crystal, space group, case, experimental value, method, remark, result
BaCu2S2, P-3m1, -, -, r²SCAN, -, energy of formation -1.05 eV per atom
ScCuSe2, "P-421m, tetragonal", -, -, r²SCAN, without LO-TO splitting, top optical phonon 250 cm⁻¹
AgCuZnAl, "P4mm, tetragonal", -, -, HISS+SOC, -, theoretical band gap 0.00 eV
KCP, "Cc, monoclinic", -, -, GGA-PBEsol, -, energy of formation 0.65 eV per atom
BaAg2TiF8, "P2/m, monoclinic", -, -, r²SCAN, -, static permittivity 10.2
SrLa2S2F4, "I4/mmm, tetragonal", -, -, SevenNet-0+D3(BJ) (machine-learned potential), -, lowest optical phonon at the zone centre (negative if imaginary) 66.12 cm⁻¹
Mn2CoAl, F-43m, +0.5% uniaxial strain along [001], -, MACE-MPA-0 (machine-learned potential), -, lowest optical phonon at the zone centre (negative if imaginary) 164.9 cm⁻¹
CaTaVO6, "Cm, monoclinic", -, -, PBEsol+U, doubtful, hole mass (harmonic mean over directions) 2.132 m_e
Ge3SnS3Se, "R3m, rhombohedral", -, -, BEEF-vdW, doubtful: it includes the strain energy of another functional's geometry, energy of formation -0.27 eV per atom
CsTl2NbSe4, "I-42m, tetragonal", -, -, AM05, doubtful, mean electron mass 1.09 electron masses
ZnP2, "P-3m1, trigonal", -, -, SOGGA, -, density of states within about 0.2 eV of the Fermi level 0.284 states/eV per atom; mean Fermi velocity 9.436 10⁵ m/s
Cu2CaCl4, "P-42m, tetragonal", -, -, r2SCAN+D3(BJ), doubtful, hole mass (harmonic mean over directions) 2.910 m_e
Co4Cu5, I4/mmm, -, -, r²SCAN, doubtful: the cell isn't fully relaxed, lowest optical phonon at the zone centre (negative if imaginary) -220.7 cm⁻¹
CsRbLi2Zn2O4, "C222, orthorhombic", -, -, AM05+U, doubtful, hole mass (harmonic mean over directions) 4.135 m_e
Ta4AgPd5, "Cmmm, orthorhombic", -, -, r²SCAN, -, energy of formation -0.17 eV per atom
MgHfPt2, Fm-3m, -, -, LAK, -, energy of formation -1.08 eV per atom
CaMgGe2Al, "I-4m2, tetragonal", -, -, MACE-MPA-0 (machine-learned potential), -, elastic constant C44 1.31 GPa; Poisson's ratio (Hill average) 0.412
CsSnTe2S, "P1, triclinic", -, -, r²SCAN, -, shear modulus (Hill average) 6.23 GPa; Young's modulus (Hill average) 16.17 GPa; highest zone-centre vibration of the computed cell 330.4 cm⁻¹; Poisson's ratio (Hill average) 0.298; longitudinal speed of sound in a polycrystal 2.197 km/s; transverse speed of sound in a polycrystal 1.177 km/s
W3GeSi2, "P4/mmm, tetragonal", -, -, LDA, -, density of states within about 0.2 eV of the Fermi level 0.949 states/eV per atom
Hf5NbAu2, P-4m2, -, -, r²SCAN, -, volume 19.7 Å³ per atom
NbCo4Ga, "F-43m, cubic", -, -, r²SCAN, -, lowest optical phonon at the zone centre (negative if imaginary) -50.62 cm⁻¹
LiSr2AgO4, "P4/mmm, tetragonal", -1.5% uniaxial strain along [001], -, GGA-PBEsol, -, volume 13.5 Å³ per atom
LaSc2NC2, "P-3m1, trigonal", on the lattice of LaSc2NO2, -, HSE06, without LO-TO splitting, top optical phonon 598 cm⁻¹
C2ZnN2S2, P21/c, -, -, PBEsol+D3(BJ)+U, -, mean electron mass 0.99 electron masses
Y2ZrScP2, Immm, +1.6% biaxial strain in the (001) plane, -, r²SCAN, without LO-TO splitting, top optical phonon 262 cm⁻¹
BaPbF4, "P4/mmm, tetragonal", -, -, SG4, -, mean electron mass 0.53 electron masses
LaAgPt2Zn2, "Cccm, orthorhombic", -, -, r²SCAN, doubtful, density of states within about 0.4 eV of the Fermi level 0.423 states/eV per atom
ordered GaAs0.5Sb0.5, "P3m1, trigonal", -, -, LDA, -, volume 25.0 Å³ per atom
CaAu2GeS4, "I222, orthorhombic", -, -, PET-OMat-S (machine-learned potential), -, bulk modulus 13 GPa
PtCl3I, C2/m, -, -, LDA, -, mean electron mass 0.50 electron masses
Mg2Zn2SeS3, "C2, monoclinic", -, -, LDA, -, energy of formation -1.10 eV per atom
Se, "P3121, trigonal", +2.25% shear strain between [11-20] and [0001], "unstrained Se (chain-structured selenium, P3121): highest zone-centre phonon 236 cm⁻¹ (powder, Raman spectroscopy)", r2SCAN+D3(BJ), without LO-TO splitting, top optical phonon 234 cm⁻¹